Computed values

revTPSS run on MnCo2Sn [Fm-3m] (remark: doubtful: it includes the strain energy of another functional's geometry) finished: energy of formation = -0.23 eV/atom; vs measured: formation enthalpy = -62.41 kJ/mol, or -0.1617 eV/atom (powder, 298 K, high-temperature direct synthesis calorimetry)
r2SCAN meta-GGA run on KNa2As [R3m], using the KNa2P cell parameters finished: mean distance to the nearest neighbour = 2.987 Å, mean distance from the As site to its 10 nearest neighbours = 3.196 Å
SevenNet-l3i5 (machine-learned potential) run on Ca2Cd3Se4Te [Cm] (remark: doubtful: the cell and its end members may not have kept one structure) finished: energy of mixing from Ca5Se4Te and Cd5Se4Te in the I4/m structure = 3.735 meV/atom
AM05 run on BaBTe3 [P1] finished: hole mass (harmonic mean over directions) = 1.282 m_e
DFT (PBEsol) run on Cd3Zn4Se7 [R3m] finished: hole mass (harmonic mean over directions) = 0.234 m_e, shear modulus (Hill average) = 21.05 GPa, Young's modulus (Hill average) = 56.32 GPa, elastic constant C11 = 88.75 GPa, elastic constant C12 = 41.35 GPa
GW (G₀W₀@HSE06) run on ordered Sc0.5Ga0.5N [P-3m1], using the ScAlN2 cell parameters finished: theoretical band gap = 1.62 eV
PET-MAD-S 1.6 (machine-learned potential) run on MgPbSSe [P4/mmm] finished: energy of formation = -0.95 eV/atom
LMBJ run on zincblende aluminum antimonide, uniaxially strained by -3% along [111], zero transverse strain finished: theoretical band gap = 1.44 eV; vs measured: unstrained AlSb (zincblende, F-43m): band gap = 1.6 eV (0 K)
optB88-vdW run on RhPt2Sn [P4/mmm], uniaxially strained by +1.2% along [110] finished: density of states within about 0.2 eV of the Fermi level = 0.662 states/eV per atom, mean Fermi velocity = 2.905 10⁵ m/s
OFR2 run on CaPtF [R-3m] (remark: doubtful: it includes the strain energy of another functional's geometry) finished: energy of formation = -2.17 eV/atom
HSE06 hybrid DFT run on cadmium thiogallate [I-4], using the ZnGa2S4 cell parameters finished: theoretical band gap = 3.49 eV; vs measured: unstrained CdGa2S4 (I-4): band gap = 3.44 eV (298 K, direct; nature of gap disputed, absorption)
DFT (PBEsol) run on Ba3In3Ge2SbO14 [P321] finished: elastic constant C33 = 160.3 GPa, elastic constant C44 = 26.61 GPa, Poisson's ratio (Hill average) = 0.393, longitudinal speed of sound in a polycrystal = 4.465 km/s, transverse speed of sound in a polycrystal = 1.874 km/s, elastic Debye temperature = 251.2 K
r2SCAN meta-GGA run on Ti5Ga [Cmmm], uniaxially strained by +1% along [001] finished: longest distance from Ti to its first shell of neighbours = 2.903 Å
vdW-DF3-opt2 run on CsRbLi2Hg2S4 [Cmm2] finished: theoretical band gap = 2.26 eV
r2SCAN meta-GGA run on TiRuAl2 [P4/mmm] finished: bulk modulus = 152 GPa
HISS+SOC run on Ga3Al2AsN2P2 [Cm] finished: theoretical band gap = 0.65 eV
DFT (PBEsol) run on Y2ScInN4 [Cmmm], at 2.5 GPa finished: theoretical smallest direct gap = 0.742 eV
HSEsol run on SrMgAu2In2 [P-3m1] (remark: without LO-TO splitting) finished: top optical phonon = 195 cm-1
MS-PBEl run on Ta3Sn2PbSe6 [P-62m] finished: density of states within about 0.4 eV of the Fermi level = 0.415 states/eV per atom, energy of mixing from TaSnSe2 and TaPbSe2 in the P-6m2 structure = 1.928 meV/atom
r2SCAN meta-GGA run on stannite-type Cu2HgGeS4 finished: lattice constant a = 5.507 Å, lattice constant c = 10.49 Å, density = 5.515 g/cm³, mean distance to the nearest neighbour = 2.304 Å, shortest distance from Cu to its first shell of neighbours = 2.299 Å, longest distance from Cu to its first shell of neighbours = 2.299 Å; vs measured: a = 5.49 Å, density = 5.5339 g/cm³ (tetragonal, low-temperature modification, X-ray density)
HSE12+SOC run on CdAl2 [Fm-3m] finished: density of states within about 0.2 eV of the Fermi level = 0.271 states/eV per atom, mean Fermi velocity = 12.51 10⁵ m/s, shear modulus (Hill average) = 8.06 GPa, Young's modulus (Hill average) = 23.10 GPa, elastic constant C11 = 59.52 GPa, elastic constant C12 = 56.82 GPa
HSE06 hybrid DFT run on WTiRh6 [P-6m2] (remark: doubtful: it includes the strain energy of another functional's geometry) finished: energy of formation = -0.58 eV/atom
vdW-DF3-opt2 run on Zn3SeTe2 [Pmm2] finished: theoretical band gap = 0.76 eV
HSE06 hybrid DFT run on MgCd2Se3 [P-3m1] finished: theoretical smallest direct gap = 1.683 eV